| formula | symmetry | system | functional | atomic volume [Å³ per atom] | measured |
|---|---|---|---|---|---|
| Li3InO2 | No. 64 | - | GGA-PBEsol | 13 | - |
| CSi2 | No. 74 | - | GGA-PBEsol | 12 | - |
| W2TaSi6 | C2/m | - | GGA-PBE | 14 | - |
| dinickel boride | No. 140 | - | PET-OMAD-S (machine-learned potential) | 8 | volume = 8.82 Å³/atom (diffraction) |
| HgPbSSe | No. 156 | - | GGA-PBE | 34 | - |
| ordered Mg0.5Cd0.5Se | No. 156 | - | PET-OMAD-S (machine-learned potential) | 27 | - |
| ordered Ti0.5Zr0.5O2 | No. 115 | - | SevenNet-0 (machine-learned potential) | 11 | - |
| CdSn5O6 | No. 99 | at a pressure of 4 GPa | r2SCAN+D3(BJ) | 16 | - |
| NbTl3Se4 | No. 217 | - | GGA-PBEsol | 30 | - |
| Si5Ge3 | P-43m | - | GGA-PBE | 22 | - |
| CdNiMn2Sb2 | No. 160 | - | PET-OMat-S (machine-learned potential) | 21 | - |
| Sn8HgAu | No. 21 | -0.8% [100] uniaxial strain | GGA-PBE | 27 | - |